Calculated properties

We ran PBEsol on SbGa2NAs2 (space group Imm2) and found that its volume per atom is 20.6 Å³/atom.
When ZnAgPt2 (space group Pmmm) is calculated with HSE06, the volume per atom is 15.3 Å³/atom.
We ran optB88-vdW on TaW2ReP4 (space group C2) and found that its volume per atom is 14.9 Å³/atom.
When AlAu2Zr (space group Immm) is calculated with HSE03, the volume per atom is 18.1 Å³/atom.
When CdYAsSe (space group R3m) is calculated with PBEsol, the volume per atom is 30.6 Å³/atom.
We ran r2SCAN+SOC on YPt2Li (space group I4/mmm) and found that its volume per atom is 17.4 Å³/atom.
When Al2GaN3 (space group Imm2) (+1% (001) biaxial strain) is calculated with PET-MAD-S 1.6+D3(BJ) (machine-learned potential), the volume per atom is 10.8 Å³/atom.
We ran PET-OMat-S (machine-learned potential) on Ag5Zn3Y2Ba2 (space group P1) and found that its volume per atom is 25.4 Å³/atom.
When Bi3Al2Ga (space group Pmn21) is calculated with r2SCAN, the volume per atom is 32.3 Å³/atom.
When Ge5SSe2Te2 (space group R3m) (+2% (0001) biaxial strain) is calculated with HSE06, the volume per atom is 24.8 Å³/atom.
When La3Zn2Ga (space group P4/mmm) is calculated with HSE06, the volume per atom is 27.0 Å³/atom.
When Al2BP3 (space group Imm2) (+2.25% biaxial strain in the (001) plane) is calculated with LDA, the volume per atom is 17.3 Å³/atom.
As measured, unstrained CuLaO2 (R-3m) has a volume of 18.10 Å³/atom (diffraction). When 3R-CuLaO2 (-1.2% (0001) biaxial strain) is calculated with r2SCAN+D3(BJ)-ATM+SOC, the volume per atom is 17.7 Å³/atom.
We ran rVV10 on GeSb2Se4 (space group R-3m) (-0.75% strain applied along the [0001] axis) and found that its volume per atom is 26.8 Å³/atom.
When In2Ga3AlAs6 (space group P-4m2) is calculated with PET-MAD-S 1.6 (machine-learned potential), the volume per atom is 24.6 Å³/atom.
When NaSr2AgCl6 (space group R3) is calculated with r2SCAN, the volume per atom is 28.3 Å³/atom.
When Zn2Cd3Se2Te3 (space group R3m) (+1.5% (0001) biaxial strain) is calculated with r2SCAN, the volume per atom is 30.5 Å³/atom.
We ran PBEsol on Rb2CrH5 (space group P4/mmm) (remark: not the ground state) and found that its volume per atom is 17.5 Å³/atom.
We ran LDA on HgZnCuBS4 (space group I-4) and found that its volume per atom is 17.2 Å³/atom.
When NiPt2Fe (space group P4/mmm) (-1.5% strain applied along the [001] axis) is calculated with HSE06, the volume per atom is 13.7 Å³/atom.
We ran r2SCAN on Ti4C2SbAs (space group P-6m2) and found that its volume per atom is 14.1 Å³/atom.
We ran r2SCAN on Ga6PAs5 (space group C222) and found that its volume per atom is 22.3 Å³/atom.
We ran r2SCAN on Ag2Pd2MgBa (space group P-3m1) and found that its volume per atom is 22.9 Å³/atom.
We ran r2SCAN on Ga2Ti6C (space group P4/mmm) (-2% strain applied along the [001] axis) and found that its volume per atom is 15.0 Å³/atom.
When Zr2N2Se (space group P63/mmc) (at 12 GPa) is calculated with PBEsol, the volume per atom is 14.0 Å³/atom.
We ran HSE06 on Ir2Pt (space group Immm) and found that its volume per atom is 14.3 Å³/atom.
When ordered Sn0.3Si0.7 (space group I-4m2) is calculated with MS1, the volume per atom is 24.0 Å³/atom.
We ran PET-OMAD-S (machine-learned potential) on IrPdCuGa (space group F-43m) and found that its volume per atom is 13.3 Å³/atom.
We ran HSE06 on TlInS (space group P3m1) and found that its volume per atom is 29.0 Å³/atom.
When ordered Ga0.5Al0.5Sb (space group P3m1) is calculated with WC, the volume per atom is 29.4 Å³/atom.
When ZnBa2AsP (space group Ima2) is calculated with PBEsol, the volume per atom is 28.5 Å³/atom.
When V3TaHf2N6 (space group R32) is calculated with SevenNet-l3i5 (machine-learned potential), the volume per atom is 10.2 Å³/atom.